First-principles data

Ag2Cu3Zn intermetallic in P4/mmm, #123 / LDA / volume: 12.9 Å³/atom
Li2RaPbSe4 in I-42m / MS0 / volume: 28.8 Å³/atom
SrGeBr in R-3m, #166 / PBEsol (remark: doubtful: it relaxed to a cell whose proportions differ from the given one's by over 8%) / volume: 33.2 Å³/atom
Ru3As10P2 in P-1 / SevenNet-l3i5 (machine-learned potential) / volume: 18.8 Å³/atom
double perovskite barium manganese tungstate in Fm-3m, #225 / PBEsol (remark: not the ground state) / volume: 13.5 Å³/atom
strontium zinc silicide SrZnSi in P63/mmc, #194 / PET-OMat-S (machine-learned potential) / volume: 24.3 Å³/atom
RhCd2 in P4/mmm / HSE06 / volume: 20.9 Å³/atom
Sn5Ge4C3 in Cm, #8 / r2SCAN / volume: 20.9 Å³/atom
Nb2CrMn intermetallic in Fm-3m, #225 / LDA / volume: 13.8 Å³/atom
TiAgZnGa intermetallic in P4mm, #99 / r2SCAN / volume: 15.6 Å³/atom
cadmium mercury zinc telluride Cd2HgZn3Te6 in P3m1, #156 / HSE06 / volume: 32.1 Å³/atom
MgZn3Se2Te2 in P3m1, at 2 GPa / MS2 / volume: 25.5 Å³/atom
Y2ZnAl3 intermetallic in P63/mmc, #194 / HSE06 / volume: 20.1 Å³/atom
CdHgZn2Se4 in P3m1, at 2 GPa / AM05 / volume: 24.8 Å³/atom
Sr3STe2 in P-3m1 / LDA / volume: 31.5 Å³/atom
barium indium oxide Ba3InO in Pm-3m, #221 / PBEsol / volume: 31.8 Å³/atom
barium calcium tantalum sulfide Ba2CaTaS6 in C2/m, #12 / r2SCAN / volume: 25.9 Å³/atom
cesium rubidium magnesium bromide CsRb2MgBr5 in Immm, #71 / LDA / volume: 34.5 Å³/atom
SrCaRu2SiGe in P4mm / vdW-DF3-opt2 / volume: 21.1 Å³/atom
layered perovskite strontium orthotitanate, +1.5% (110) biaxial strain / r2SCAN / volume: 13.9 Å³/atom [experimental value: unstrained Sr2TiO4 (I4/mmm): volume 13.58 Å³/atom (diffraction)]
LiI (lithium iodide) in P63/mmc, #194 / HSE06 / volume: 31.8 Å³/atom [experimental value: LiI (Fm-3m): volume 27.00 Å³/atom (diffraction)]
CsRbLi4Cl6 in C2/m / PBEsol / volume: 23.1 Å³/atom
VAg in P4/nmm, at 16 GPa / r2SCAN / volume: 14.1 Å³/atom
Ti3Cu2 in I4/mmm, at 8 GPa / HSE06 / volume: 14.1 Å³/atom
fluorite-type platinum dialuminide in Fm-3m, #225 / mBEEF / volume: 16.9 Å³/atom [experimental value: volume 17.20 Å³/atom (diffraction)]
PdAuAgIn intermetallic in I-4m2, #119 / HSE06 / volume: 17.5 Å³/atom
ZnLuNO in Pmma, #51 / PBEsol / volume: 13.2 Å³/atom
zirconium platinum silicide Zr2PtSi2 in Immm, #71 / HSE06 / volume: 16.8 Å³/atom
TiIrCdAl intermetallic in F-43m, #216 / vdW-DF-cx / volume: 15.6 Å³/atom
MgLa2Y intermetallic in P4mm, #99, -0.8% (001) biaxial strain / PBEsol / volume: 30.6 Å³/atom
cristobalite-type BAsO4 in I-4 / HSE06 / volume: 11.7 Å³/atom [experimental value: volume 11.26 Å³/atom (diffraction)]
SnSiGe2 in Pmm2, #25, pressure: 1.5 GPa / MS0 / volume: 24.3 Å³/atom